First-principles data

NaTa₂C₃ (P3̄m1, no. 164) by r2SCAN -> E_form -0.02 eV atom⁻¹
ullmannite-type BiIrS by the study of doping limits (r2SCAN, against HSE06's band edges) -> depth of the n-type pinning level below the bottom of the conduction band -0.11 eV, p-type doping limit above the VBM -0.66 eV, max(n-type doping limit below CBM, p-type doping limit above VBM) -0.11 eV
Mg₃Ag₄In (R3̄m, no. 166) by r2SCAN -> shear modulus 30 GPa, Young's modulus E 79 GPa
Ta6OsPt (Pm-3) by r2SCAN -> atomic volume 17.1 Å³/atom
defect chalcopyrite ZnGa₂Te₄ by r2SCAN+rVV10 -> elongation of the equilibrium morphology 1, flatness of the equilibrium crystal shape 1, Wulff area fraction of the main facet family 45 %, average surface energy of the equilibrium crystal shape 0.52 J/m², ΔE_f (5 nm particle) -0.322 eV atom⁻¹, equilibrium crystal shape (ECS) sphericity Ψ 0.943
WRh₇ (Fm3̄m, no. 225) by r2SCAN -> atomic volume 13.9 Å³/atom
ordered In₀.₅Ga₀.₅N (I4̄2d, no. 122) by HSE06 -> calculated E_g 1.53 eV; vs lab value: In0.5Ga0.5N (alloy, wurtzite, P63mc): band gap = 1.75 eV (film, 295 K, optical absorption)
TlBiS2 (R-3m) by HSE06 -> calculated smallest valence-to-conduction band separation at the same k-point 0.83 eV, calculated energy gap including spin-orbit interaction 0.26 eV; vs lab value: band gap = 0.4 eV